{"compound": "hexagonal aluminum lead oxide (AlPbO2)", "space_group": "P6_3/mmc, #194", "method": "MACE-MPA-0 (machine-learned potential)", "shear modulus (Hill average) [GPa]": 32.12, "Young's modulus (Hill average) [GPa]": 81.18, "elastic constant C11 [GPa]": 76.66, "elastic constant C12 [GPa]": 26.73, "elastic constant C13 [GPa]": 44.42, "elastic constant C33 [GPa]": 183.4}
{"compound": "monoclinic Mg3N2O8", "space_group": "P2_1/c, #14", "system": "-2% uniaxial strain along [001]", "method": "PBE+D3", "hole mass (harmonic mean over directions) [m_e]": 6.377}
{"compound": "Ba2ScNbO6", "space_group": "P4/mmm", "system": "P4/mmm order with 33% unlike pairs", "method": "GGA-PBE", "remark": "doubtful: it includes the strain energy of another functional's geometry", "energy relative to the Fm-3m order [meV/atom]": 50.64}
{"compound": "Ga2PAs", "space_group": "P3m1", "system": "-3% biaxial strain in the (10-10) plane", "method": "GGA-PBE", "energy relative to the unstrained cell [meV/atom]": 20.53, "mean in-plane stress, positive in tension [GPa]": -5.007}
{"compound": "cubic ZrBaO3", "system": "+2.4% uniaxial strain along [111], other dimensions held", "method": "HSE06@PBE", "calculated band gap [eV]": 4.90, "experimental value": "unstrained ZrBaO3 (cubic perovskite, Pm-3m): band gap = 4.8 eV (powder, UV-visible spectroscopy)"}
{"compound": "rhombohedral iron hafnium titanium oxide (Fe2HfTiO6)", "space_group": "R3, #146", "system": "at 3 GPa", "method": "DFT-LDA", "largest spin moment on one atom [μB]": 0.000}
{"compound": "TiIrPd2Si4", "space_group": "Pm", "method": "PW91", "formation energy [eV per atom]": -0.46}
{"compound": "CdBe3S2Te2", "space_group": "Cmm2", "method": "r²SCAN", "calculated smallest direct gap [eV]": 1.639}